First-principles data

PBE+U gives GdCr2Cu4Ge6 (Cmm2) a largest spin moment on one atom of 6.920 μB.

PBE+U gives Eu2Mn9Ru3As7 (P-6) a largest spin moment on one atom of 6.690 μB.

HSEsol gives an isolated sheet of manganese thiophosphate (remark: not the ground state) a largest spin moment on one atom of 4.498 μB.

PBE+U gives CsVRe2O8 (P-3m1) a largest spin moment on one atom of 2.410 μB.

r²SCAN predicts that H12CuGeN2O6 (P-1) (at the lattice parameters of H12CuSnN2O6) has a largest spin moment on one atom of 0.657 μB.

r²SCAN predicts that Na4Fe3NiO8 (R-3m) has a largest spin moment on one atom of 4.040 μB.

r²SCAN gives Sr3CrGaO6 (R-3c) a largest spin moment on one atom of 2.830 μB.

PBE+U gives BaMnSb2 (I4/mmm) (at 2 GPa) a largest spin moment on one atom of 4.343 μB. Measurements on BaMnSb2 (I4/mmm) find an ordered moment of 3.95 μB (for Mn, at 4 K, by neutron diffraction, on a single crystal).

SCAN predicts that calcite-type VBO3 (R-3c) has a largest spin moment on one atom of 1.899 μB.

PBEsol predicts that ReNi2Si (Fm-3m) (remark: doubtful) has a largest spin moment on one atom of 0.203 μB.

PBEsol predicts that CdMn2ZnSe4 (Pm) (remark: not the ground state) has a largest spin moment on one atom of 4.226 μB.

r²SCAN gives MoMn2BiO8 (C2/m) a largest spin moment on one atom of 3.900 μB.